Simulation summary

compound & symmetry & case & functional & remark & result & experimental value \\
\hline
Mg2AsH & P4/mmm & carbon atom occupying an arsenic lattice site, 1 in 8 & PBEsol & - & DOS within ~0.4 eV of EF 0.120 states/eV per atom & - \\
CoNiAl2 & P4/mmm & - & PBEsol & - & E_form -0.64 eV per atom & - \\
Pt5Cu3Al2 & C2/m & - & WC & - & DOS within ~0.4 eV of EF 0.487 states/eV per atom & - \\
In2Ga4As5Sb & P3m1 & silicon atom occupying an arsenic lattice site (site 3 of 5), 6.67% Si & r2SCAN & - & unit cell dimension a 4.136 Å; unit-cell parameter c 20.64 Å; average distance from the impurity site to the 4 nearest atoms 2.414 Å; change in average atomic volume -0.784 % & - \\
TaMo3Se8 & P-6m2 & neutral vacant selenium site (site 3 of 4), 36-atom cell, from the pure elements & LDA & doubtful: it includes the strain energy of another functional's geometry & ΔEf 3.34 eV & - \\
ordered In0.5Al0.5P (11-20) & R3m & 9.9 Å film & HSE06 & - & calculated Eg 1.74 eV & In0.5Al0.5P (zincblende random alloy, F-43m): smallest direct gap 2.6 eV (film, low-temperature optical absorption) \\
GeTiO3 & - & two-dimensional crystal & HSE06 & - & calculated width of the largest electronic gap close to EF 2.708 eV; calculated highest occupied to lowest unoccupied eigenvalue gap 2.708 eV & - \\
beta-cristobalite SiO2 (110) & I-42d & 8.8 Å film & PBE & - & calculated Eg 4.13 eV & bulk SiO2 (α-quartz, P3121): band gap 8.9 eV \\
Cd2In2O5 & P-3m1 & two-dimensional crystal, 2 layers & PBE+D3(BJ) & - & calculated Eg 0.67 eV & - \\
Cs2Os4O11N & P1 & close pair & PBEsol & - & DOS within ~0.4 eV of EF 0.511 states/eV per atom; energy of the pair relative to the two isolated defects 0.245 eV & - \\
SnSiO4 & Cmmm & (010) surface, 16.3 Å film & MACE-MPA-0 (machine-learned potential) & - & surface formation energy 1.13 J m⁻² & - \\
rocksalt SrS (001) & - & 17.7 Å film & PET-OMAD-S (machine-learned potential) & - & surface formation energy 0.42 J m⁻² & - \\
WS2 & - & neutral S-on-W antisite in a sheet, 36-atom cell & PBE & - & electron affinity χ 4.78 eV & - \\
chalcopyrite ZnSiAs2 & I-42d & (110) surface, 5.9 Å film & HSE03 & - & electron affinity χ 5.09 eV & - \\
wurtzite CdTe & P63mc & (11-20) surface, 6.9 Å film & HSE06 & - & IP 5.94 eV & CdTe (phase not stated): ionisation energy 5.78 eV (photothreshold) \\
ThTl3 & - & (111) surface slab, about 11 Å thick, with Lu for the outermost Th & rev-vdW-DF2 & doubtful & work function 4.18 eV & - \\
Pt3TeSe5 & Cm & neutral tellurium on the platinum site (next to 5 Se and 1 Te), 27-atom cell, from the pure elements & PET-MAD-S 1.6 (machine-learned potential) & doubtful: it includes the strain energy of another functional's geometry & ΔEf 2.20 eV & - \\
ordered Mg0.5Cd0.25Zn0.25O & P3m1 & - & r2SCAN & - & harmonic mean of the directional hole effective masses 1.262 m_0; VRH shear modulus G 36.86 GPa; VRH-averaged elastic modulus E 100.5 GPa; C11 171.1 GPa; C12 95.48 GPa & - \\
WSSe & - & neutral vacant selenium site (site 3 of 3) in a sheet, 27-atom cell, from the pure elements & PBE & - & ΔEf 2.51 eV & - \\
KCl & - & (110) surface slab, about 9 Å thick, with Rb for the outermost K & PBE & - & IP 5.61 eV & - \\
Hf3CN2 (110) & I4/mmm & 6.9 Å film & r2SCAN & - & surface formation energy 1.72 J m⁻² & - \\
ordered In0.5Ga0.5ScO3 & R3 & - & PBEsol & - & average electron effective mass 0.38 m_0 & - \\
zincblende ZnO (110) & - & 8.2 Å film & PBE+D3(BJ)+U & doubtful: it includes the strain energy of another functional's geometry & surface formation energy 1.20 J m⁻² & - \\
MgZn3O4 & P3m1 & Al substituting for Zn (site 3 of 6), 16.7% Al & WC & - & calculated highest occupied to lowest unoccupied eigenvalue gap 0.000 eV & - \\
ordered Ta1.5Nb0.5O5 & Amm2 & neutral vacant tantalum site (site 3 of 3), 28-atom cell & PBEsol & - & mean outward relaxation of the nearest neighbours around the defect -0.192 Å; displacement d_max of the most displaced host atom 0.633 Å & - \\
B20 CoSi & P213 & Zn substituting for Si, 1 in 16 & PBE & doubtful: the moment doesn't fit the electron count, so bands are partly filled on this k-mesh & net spin magnetic moment per cell 1.463 Bohr magnetons; largest atomic spin magnetic moment 0.149 Bohr magnetons & - \\
LaAlO3 (100) & I4/mcm & 10.8 Å film & LAK & - & electron affinity χ 2.19 eV & - \\
SnGe2S3 & P3m1 & - & PBEsol & - & unit cell dimension a 3.845 Å; unit-cell parameter c 9.652 Å; D_calc 4.839 g cm⁻³; mean nearest-neighbour (NN) spacing 2.647 Å; minimum nearest-neighbour distance 2.598 Å & - \\
ScInGa4Al6N12 & P1 & - & MACE-MPA-0 (machine-learned potential) & - & vt (polycrystal) 4.514 km s⁻¹; Debye temperature from elastic constants 658.7 K & - \\
LiO & P-62m & neutral Li vacancy (site 1 of 2), 36-atom cell, Li-rich & PBEsol & - & ΔEf 3.27 eV & - \\
Co2Ni2GeSi3 & Pm & - & r2SCAN & doubtful: it includes the strain energy of another functional's geometry & mixing energy relative to Ni4GeSi3 and Co4GeSi3 in the Pm structure -8.723 meV per atom & - \\
A15 Nb3Ga & Pm-3n & - & PBE & - & DOS within ~0.4 eV of EF 1.282 states/eV per atom & - \\